Simulation summary

We ran DFT (PBEsol) on orthorhombic Al4Co3Cu2Nb3 (C222) and found that its electronic density of states near the Fermi level (within about 0.4 eV) is 0.962 states/eV per atom, its degree of spin polarisation around EF is -14.68 % and its maximum local spin moment is 1.162 Bohr magnetons.
When SbNbAs2Cl2 (P3m1) (on the lattice of SbNbP2Cl2) is calculated with PBE+D3(BJ), the average nearest-neighbor distance is 2.668 Å and the mean As-site bond distance (CN = 3) is 2.615 Å.
We ran DFT (r2SCAN) on Fe3Pt3PdNi5 (Pm) (+1% uniaxial strain along [100]) and found that its electronic density of states near the Fermi level (within about 0.4 eV) is 0.647 states/eV per atom, its degree of spin polarisation around EF is -53.98 % and its maximum local spin moment is 3.381 Bohr magnetons.
We ran PET-OMat-S (machine-learned potential) on TaMoC2 (P-6m2) and found that its cell volume per atom is 12.6 Å³/atom.
We ran DFT (r2SCAN) on tetragonal spinel CoO4V2 and found that its maximum local spin moment is 2.610 Bohr magnetons. As measured, CoO4V2 (spinel, ferrimagnetic, Fd-3m) has an ordered moment of 3.05 μB (for Co, 5 K, neutron diffraction).
When orthorhombic CaF2 (Pmc21) (+3.38% shear, axes [100] and [010]) is calculated with HSE06@PBE, the calculated energy gap is 8.61 eV. As measured, unstrained CaF2 (Fm-3m) has a band gap of 12.1 eV (bulk).
We ran PET-OMat-S (machine-learned potential) on KMgAs (P4/nmm) and found that its lowest zone-centre optic mode frequency (negative when imaginary) is 95.41 cm⁻¹.
When orthorhombic AuITe2 (Pmma) is calculated with PBE+D3(BJ) (remark: doubtful), the electronic density of states near the Fermi level (within about 0.2 eV) is 0.110 states/eV per atom.
We ran DFT (PBE) on rhombohedral CdGaInO4 (R3m) (+4.5% shear, axes [1-100] and [11-20]) (remark: doubtful: differences from other cells or methods may come from unequal k-meshes, smearings or other settings) and found that its electron effective mass m* is 0.13 m₀.
We ran PET-OMat-S (machine-learned potential) on 4H-SiC (P63mc) (-2.4% uniaxial strain along [0001]) and found that its cell volume per atom is 10.3 Å³/atom. Measurements on unstrained SiC (R3m) find a volume of 10.33 Å³/atom (diffraction).
When trigonal Li3NbO9Ta2 (P-3m1) is calculated with DFT (PBE), the electron effective mass m* is 0.42 m₀.
We ran DFT (PBEsol) on Ta2WN3 (P3) and found that its E_f is -1.02 eV/atom.
When monoclinic Co5Pd3 (Pm) is calculated with DFT (r2SCAN), the total magnetic moment per atom is 1.29 μ_B/atom.
We ran MACE-MPA-0 (machine-learned potential) on Hf2ZrMoN4 (P4mm) and found that its cell volume per atom is 11.5 Å³/atom.
When trigonal S2Se2SnV (P3m1) (same cell size and shape as NbSnS2Se2) is calculated with DFT (PBE), the total magnetic moment per atom is 0.18 μ_B/atom.
We ran DFT (r2SCAN) on trigonal K3NaO8Se2 (-1.5% axial strain in the [1-100] direction) and found that its mean transverse strain ε_trans is 0.352 %.
When SbSeS (C2/m) (at 1.5 GPa) is calculated with hybrid DFT (HSE06), the calculated energy gap is 0.99 eV.
We ran DFT (PBE) on Mo4CP2 (P-62m) and found that its cell volume per atom is 13.4 Å³/atom.
We ran DFT (PBE) on PbSnO3 (Amm2) (+2.25% biaxial strain in the (010) plane, other dimensions held) and found that its lowest zone-centre optic mode frequency (negative when imaginary) is -70.27 cm⁻¹.
We ran WC on WC-type NNb (+1% axial strain in the [0001] direction) and found that its electronic density of states near the Fermi level (within about 0.2 eV) is 0.111 states/eV per atom, its E_strained − E_unstrained is 2.454 meV per atom and its uniaxial normal stress (compression negative) is 7.478 GPa.
When wurtzite MgS is calculated with DFT (r2SCAN), the electron effective mass m* is 0.28 m₀.
When monoclinic GeNiPdSi (Pm) (+4.5% (001) biaxial strain) is calculated with DFT (PBEsol), the cell volume per atom is 14.4 Å³/atom.
We ran DFT (PBEsol) on rhombohedral La2Zn17 (R-3m) and found that its electronic density of states near the Fermi level (within about 0.4 eV) is 0.269 states/eV per atom.
We ran DFT (PBEsol) on rhombohedral AlO3Ti (R3c) (+3% axial strain in the [1-100] direction) and found that its cell volume per atom is 9.6 Å³/atom.